First-principles data

Task: estimate the r2SCAN+rVV10 result for orthorhombic barium gold antimonide Ba2AuSb3 in Fmmm, #69.
Answer: calculated energy band gap 0.00 eV

Task: estimate the DFT (r2SCAN) result for cubic Pd2ZrSn intermetallic in Fm-3m, #225.
Answer: calculated energy band gap 0.00 eV

Task: estimate the hybrid DFT (HSE06) result for triclinic C12H16N6O20Zn in P-1, #2.
Answer: calculated energy band gap 2.72 eV

Task: estimate the hybrid DFT (HSE06) result for orthorhombic Am3AsSe2 in Immm, #71.
Answer: calculated energy band gap 0.00 eV

Task: estimate the DFT (r2SCAN) result for Zr3TiMn8 in P1.
Answer: calculated energy band gap 0.00 eV

Task: estimate the hybrid DFT (HSE06) result for monoclinic SbOF3 in P21/c, #14.
Answer: calculated energy band gap 4.16 eV

Q: What does DFT (r2SCAN) give for triclinic CuAg2Zn4 intermetallic in P1, #1?
A: The calculated energy band gap is 0.00 eV.

Task: estimate the r2SCAN+U result for orthorhombic cesium chromium oxide CsCr3O8 in Pnma, #62.
Answer: calculated energy band gap 1.88 eV

Q: What does hybrid DFT (HSE06) give for monoclinic silver neptunium chloride Ag3NpCl7 in Cm, #8?
A: The calculated energy band gap is 2.20 eV.

Q: What does hybrid DFT (HSE06) give for tetragonal Ba2ZnSe2F2 in P-4m2, #115?
A: The calculated energy band gap is 2.81 eV.

Task: estimate the hybrid DFT (HSE06) result for monoclinic Dy4O4(BO3)Cl in P21/c, #14 (remark: 4f levels left out).
Answer: calculated energy band gap 6.40 eV

Q: What does hybrid DFT (HSE06) give for monoclinic copper gold selenide CuAuSe4 in P21/m, #11?
A: The calculated energy band gap is 0.48 eV.
Measurements on it find an optical gap of 0.52 eV (roughly, at room temperature, by diffuse reflectance).